| Compound | Symmetry | System | Functional | Remark | Calculated VBM–CBM gap [eV] | expt. |
|---|---|---|---|---|---|---|
| B2 PdAl | - | - | HSEsol | - | 0.0 | - |
| Mg2SeTe | I-42d | external pressure of 4.5 GPa | HSE06 | - | 3.6 | - |
| mercury(II) fluoride (HgF2) | Pnma | +2% uniaxial strain parallel to [100] | HSE06 | - | 2.7 | - |
| CaAuAs | Amm2 | - | HSE06 | - | 0.0 | - |
| Ca2N2F | C2/c | +1% biaxial strain in the (001) plane | HSE06 | - | 0.0 | - |
| ZnC2N2S2 | C2/m | - | r2SCAN+rVV10 | - | 3.6 | - |
| AgZn2AlS4 | I-42m | fixed NaZn2AlS4 cell | HSE06 | - | 2.9 | - |
| barium cyanamide (BaCN2) | C2/m | - | HSE06 | - | 4.1 | - |
| YCuO3 | R-3c | - | HSE06 | - | 0.0 | - |
| chalcopyrite GaAlAs2 | - | - | PBEsol | - | 1.2 | - |
| NaCuHgSiS4 | I-4 | - | HISS | - | 2.4 | - |
| BaSrF2 | R-3m | under biaxial strain of +3% in the (0001) plane, other dimensions fixed | r²SCAN | - | 0.0 | - |
| MgZrIrAl | F-43m | - | LDA | - | 0.9 | - |
| hexagonal zinc telluride | P63mc | - | evGW0@r2SCAN | - | 2.6 | ZnTe (P63mc): band gap 2.3 eV (nanostructure, micro-photoluminescence of single nanowires at room temperature) |
| Ir5Al3 | Cmmm | - | HSE06 | - | 0.0 | - |
| bismuth oxyselenide (Bi2O2Se) | I4/mmm | +1.5% [001] uniaxial strain, lateral dimensions fixed | HSE06 | - | 1.2 | - |
| ErPtSb | F-43m | - | HSE06 | doubtful | 0.6 | - |
| chalcopyrite AgTlSe2 | - | - | HISS | - | 0.5 | AgTlSe2 (phase not stated): band gap 0.72 eV |
| InGa2P3 | C2221 | fixed InGa2As3 cell | HSE06 | - | 1.3 | - |
| irarsite (IrAsS) | P213 | - | HSE06 | - | 2.6 | - |
| IrAl5 | Pmmm | - | HSE06 | - | 0.0 | - |
| Ba4Se3Te | I4/mmm | - | HSE06 | - | 2.6 | - |
| tungsten telluride (WTe2) | R3m | under biaxial strain of +3% in the (0001) plane, other dimensions fixed | DD-RSH-CAM | - | 0.9 | WTe2 (6-layer polytype, Pmn21): band gap 0.03 eV (film, doped, 2 layers, 10 K, ARPES) |
| MoCu | P21/m | - | HSE12s+SOC | - | 0.0 | - |
| zirconium monosulfide (ZrS) | P4/nmm | -1% (001) biaxial strain | HSE06 | - | 0.0 | unstrained ZrS (NaCl type, Fm-3m): band gap 0 eV (a metal, no gap) |
| rock-salt AgCl | Fm-3m | +1.6% uniaxial strain along [111] | LDA | - | 0.6 | unstrained AgCl (Fm-3m): band gap 3.33 eV |
| ZrNbC | P-62m | fixed ZrWC cell | HSE12+SOC | - | 0.0 | - |
| AuLi | P213 | - | r2SCAN+SOC | - | 0.0 | - |
| ZrTi | P4/mmm | - | LDA | - | 0.0 | - |
| HfNb2O4 | I41/amd | - | PBEsol+DMFT | - | 0.0 | - |
| Na5InO4 | P2/m | - | HSE06 | - | 2.9 | - |
| zirconium trisulfide (ZrS3) | P21/m | - | HSE06+D3(BJ) | - | 1.9 | optical gap 2.17 eV (monoclinic, single crystal, optical transmission) |